{"formula": "tetragonal TiZr2O6", "sg": "I4/mmm, #139", "xc": "SevenNet-0 (machine-learned potential)", "E_form [eV per atom]": -3.1}
{"formula": "monoclinic In4AlN5", "sg": "C2/m, #12", "xc": "PBE+D3", "electron band mass [m₀]": 0.11}
{"formula": "VAsBr", "case": "sheet, +3% biaxial strain in its plane", "xc": "DFT-PBE", "electronic density of states near the Fermi level (within about 0.2 eV) [states/eV per atom]": 0.742, "spin polarisation near the Fermi level [%]": -38.19, "strain-induced change in total energy [meV atom⁻¹]": 16.25, "average in-plane stress (tensile positive) [N/m]": 2.209}
{"formula": "HfSSe", "sg": "C2/m", "case": "at 4.5 GPa", "xc": "DFT-HSE06", "remark": "doubtful: the step to a band edge, which was taken from another method's bands, may not hold here", "computed lowest direct bandgap [eV]": 0.492}
{"formula": "monoclinic VPtTe4", "sg": "P2/m, #10", "case": "under biaxial strain of +2% in the (001) plane", "xc": "PBE+D3(BJ)", "unit-cell parameter a [Å]": 5.737, "unit-cell edge length b [Å]": 3.906, "unit-cell edge length c [Å]": 6.690, "D_calc [g/cm³]": 8.380, "mean nearest-neighbour distance [Å]": 2.697, "minimum first-shell coordination distance d_min of V [Å]": 2.684}
{"formula": "orthorhombic dinickel germanide", "case": "under biaxial strain of -3% in the (100) plane", "xc": "PBEsol+SOC", "electronic density of states near the Fermi level (within about 0.4 eV) [states/eV per atom]": 0.432}
{"formula": "rhombohedral Hf2TiNbN4", "sg": "R3m, #160", "case": "under biaxial strain of -1% in the (0001) plane", "xc": "DFT-PBEsol", "unit-cell parameter a [Å]": 3.077, "unit-cell edge length c [Å]": 30.76, "D_calc [g/cm³]": 10.94, "mean nearest-neighbour distance [Å]": 2.176, "minimum first-shell coordination distance d_min of Nb [Å]": 2.198, "longest Nb–neighbour distance in the first coordination sphere [Å]": 2.211}
{"formula": "cubic GdIn", "sg": "Pm-3m, #221", "xc": "DFT-r2SCAN", "V/N [A^3/atom]": 27, "experimental value": "volume = 28.09 Å³/atom (diffraction)"}
{"formula": "rhombohedral Pb2STe", "sg": "R-3m, #166", "xc": "DFT-PBEsol", "V/N [A^3/atom]": 29}
{"formula": "rhombohedral MnTi2SnO6", "sg": "R3, #146", "case": "under biaxial strain of +2% in the (0001) plane", "xc": "DFT (LDA)", "computed bandgap [eV]": 1.2}
{"formula": "monoclinic Cd3In2GeO8", "sg": "Cm, #8", "case": "under biaxial strain of +2.25% in the (001) plane", "xc": "HSE06@PBE", "computed lowest direct bandgap [eV]": 1.693}
{"formula": "rhombohedral MgCdZn3Te5", "sg": "R3m, #160", "xc": "DFT-PBE", "reciprocal of the direction-averaged inverse hole effective mass [m₀]": 0.247}
{"formula": "ThCr2Si2-type LaCo2P2", "xc": "DFT-PBE", "electronic density of states near the Fermi level (within about 0.2 eV) [states/eV per atom]": 0.723, "spin polarisation near the Fermi level [%]": 38.60, "largest local spin magnetic moment μ_spin [μ_B]": 0.389, "experimental value": "ordered moment = 0.4 μB (tetragonal, for Co)"}
{"formula": "tetragonal scandium tantalate (ScTaO4)", "sg": "P-4m2, #115", "xc": "MACE-MPA-0+D3(BJ) (machine-learned potential)", "V/N [A^3/atom]": 11}
{"formula": "PtCdSb3", "sg": "I4mm", "xc": "rVV10", "unit-cell parameter a [Å]": 3.894, "unit-cell edge length c [Å]": 17.16, "D_calc [g/cm³]": 8.585, "mean nearest-neighbour distance [Å]": 2.859}
{"formula": "Sr2CoVO6", "sg": "P4/mmm", "case": "at 4 GPa", "xc": "DFT (LDA)", "electronic density of states near the Fermi level (within about 0.2 eV) [states/eV per atom]": 0.429, "spin polarisation near the Fermi level [%]": -62.70}
{"formula": "rhombohedral MoSTe", "sg": "R3m, #160", "case": "under biaxial strain of +3.6% in the (0001) plane", "xc": "rev-vdW-DF2", "remark": "doubtful: the gap is so narrow that the bands may be crossed or inverted", "computed lowest direct bandgap [eV]": 1.062}
{"formula": "trigonal GaAlPSb", "sg": "P3m1, #156", "xc": "PET-OMat-S (machine-learned potential)", "elastic constant C44 [GPa]": 27.77}
{"formula": "tetragonal Hf5C2N3", "sg": "I4/mmm, #139", "case": "uniaxial strain ε = -2.4% along [001]", "xc": "DFT-PBEsol", "avg. transverse strain εT [%]": 0.369}
{"formula": "tetragonal lithium indium oxide (LiInO2)", "sg": "I4_1/amd, #141", "case": "under biaxial strain of +3% in the (001) plane", "xc": "PBEsol+D3(BJ)", "remark": "doubtful", "reciprocal of the direction-averaged inverse hole effective mass [m₀]": 1.296}
{"formula": "trigonal Ti2Si3C5", "sg": "P3m1, #156", "xc": "SCAN", "computed lowest direct bandgap [eV]": 1.362}
{"formula": "monoclinic HfSnO4", "sg": "P2_1/c, #14", "case": "uniaxial strain ε = +1% along [001]", "xc": "HSE06@PBE", "computed lowest direct bandgap [eV]": 4.334}
{"formula": "trigonal MgB2Cl8", "sg": "P-3m1, #164", "xc": "PBE+D3(BJ)", "D_calc [g/cm³]": 2.012, "mean nearest-neighbour distance [Å]": 1.910, "unit-cell parameter a [Å]": 6.446, "unit-cell edge length c [Å]": 7.558, "Cl-site bond distance averaged over the first neighbor shell [Å]": 1.864}
{"formula": "double perovskite Ba2ScNbO6", "xc": "PBE0", "computed lowest direct bandgap [eV]": 4.892}